At the HSE level, a Br substitutional on I (Br_{I}) (site 2 of 2) in rhombohedral K2NaYI6 [R3] (1 in every 18 substituted) shows a calculated maximum bandgap in the neighbourhood of the Fermi energy of 4.543 eV and a calculated E_LUMO − E_HOMO of 4.543 eV.

According to DFT-LDA, a neutral S vacancy defect (Vac_{S}) in monoclinic SrS2 [C2/c] (supercell of 24 atoms) has a calculated maximum bandgap in the neighbourhood of the Fermi energy of 1.337 eV and a calculated E_LUMO − E_HOMO of 1.337 eV. Measurements on SrS2 (C2/c) find a band gap of 2.47 eV (nanostructure, diffuse reflectance).

According to r²SCAN, tetragonal MgZn2S3 [I-4m2] has a calculated maximum bandgap in the neighbourhood of the Fermi energy of 3.051 eV and a calculated E_LUMO − E_HOMO of 3.051 eV.

According to HSE06+D3(BJ), rhombohedral Sb2Se2Te [R3m] has a calculated maximum bandgap in the neighbourhood of the Fermi energy of 0.614 eV and a calculated E_LUMO − E_HOMO of 0.614 eV.

According to HSE, wurtzite AlN [P63mc] has a calculated maximum bandgap in the neighbourhood of the Fermi energy of 5.619 eV and a calculated E_LUMO − E_HOMO of 5.619 eV. Measurements on AlN (P63mc) find a band gap of 6.28 eV (hexagonal, 0 K).

At the HSE level, a Bi substitutional on Ti (Bi_{Ti}) in LiNbO3-type MgTiO3 (1 in every 8 substituted) shows a calculated maximum bandgap in the neighbourhood of the Fermi energy of 1.726 eV, a calculated E_LUMO − E_HOMO of 0.985 eV, a M_tot per cell of 1 Bohr magnetons and a maximum spin magnetic moment on a single atom of 0.193 Bohr magnetons. In experiments on undoped MgTiO3 (R-3), the band gap is 3.7 eV (298 K).

At the HSE level, chalcopyrite CuGaTe2 [I-42d] shows a calculated maximum bandgap in the neighbourhood of the Fermi energy of 1.353 eV and a calculated E_LUMO − E_HOMO of 1.353 eV. Measurements on it find a band gap of 1.2 eV (chalcopyrite, 300 K).

At the GGA-PBEsol level, trigonal ordered Mg0.5Cd0.5S [P3m1] shows a calculated maximum bandgap in the neighbourhood of the Fermi energy of 1.766 eV and a calculated E_LUMO − E_HOMO of 1.766 eV.

According to HSE, a S substitutional on O (S_{O}) (next to 1 Ge and 2 Ti) in orthorhombic ordered Hf0.5Ti0.5GeO4 [Pmmm] (with 12.5% sulfur) has a calculated maximum bandgap in the neighbourhood of the Fermi energy of 0.706 eV and a calculated E_LUMO − E_HOMO of 0.706 eV.

According to r²SCAN, As substituting for Sb (next to 2 Al and 2 Ga) in GaAl4P2Sb3 [Cm] (1 in 9) has a calculated maximum bandgap in the neighbourhood of the Fermi energy of 1.042 eV and a calculated E_LUMO − E_HOMO of 1.042 eV.

At the WC level, a S substitutional on O (S_{O}) (site 3 of 4) in orthorhombic LiHZnCO4 [Pmn21] (1 in every 16 substituted) shows a calculated maximum bandgap in the neighbourhood of the Fermi energy of 3.515 eV and a calculated E_LUMO − E_HOMO of 3.515 eV.

According to DSH, trigonal CsRbPtC2 [P3m1] has a calculated maximum bandgap in the neighbourhood of the Fermi energy of 2.731 eV and a calculated E_LUMO − E_HOMO of 2.731 eV.